Calculated properties

palladium(II) selenide (space group Fm-3m) by DFT-PBE -> volume 18.5 Å³/atom; vs measured: PdSe (P42/mbc): volume 19.50 Å³/atom (153 K, diffraction)
Ge1 Hf4 O16 Si2 Ti1 (space group P-4m2) by DFT (LDA) -> volume 11.0 Å³/atom
Co3 Ga3 Mn1 Pb1 (space group R3) by DFT-PBEsol -> volume 13.9 Å³/atom
Fe1 La1 Si1 (space group P4/nmm), +0.5% uniaxial strain along [110] by DFT-PBEsol -> volume 19.2 Å³/atom
InB2Sb3 (space group P3m1), at 1.5 GPa by DFT-PBEsol -> volume 21.8 Å³/atom
Ga3 O6 Sc1 (space group P-3m1) by DFT-PBE -> volume 11.0 Å³/atom
Ta1 W1 (space group P4/mmm) by DFT-PBEsol -> volume 16.9 Å³/atom
Cd6 S2 Se1 Te3 (space group Cm) by Stillinger-Weber (force field) -> volume 29.6 Å³/atom
ZrGeSi2O8 (space group C2) by DFT-PBEsol -> volume 17.2 Å³/atom
Cr1 N5 Ti2 Zr2 (space group Immm) by DFT-PBEsol -> volume 10.3 Å³/atom
ordered ScTa<sub>0.5</sub>Nb<sub>0.5</sub>O<sub>4</sub> (space group P2), -2.4% uniaxial strain along [100] by DFT (LDA) -> volume 11.2 Å³/atom
Nb1 O5 V1 (space group Cm) by DFT-PBE -> volume 13.4 Å³/atom
La2 Lu1 O6 Sc1 (space group Pm) by MACE-MPA-0 (machine-learned potential) -> volume 16.6 Å³/atom
ordered InGa<sub>0.5</sub>Al<sub>0.5</sub>O<sub>3</sub> (space group P-6m2), -0.8% uniaxial strain along [0001] by MACE-MPA-0+D3(BJ) (machine-learned potential) -> volume 11.4 Å³/atom
ordered In<sub>0.5</sub>Ga<sub>0.25</sub>Al<sub>0.25</sub>P (space group I-4) by PET-MAD-S 1.6 (machine-learned potential) -> volume 22.9 Å³/atom
Li1 Rh1 (space group P-6m2) by DFT (LDA) -> volume 12.6 Å³/atom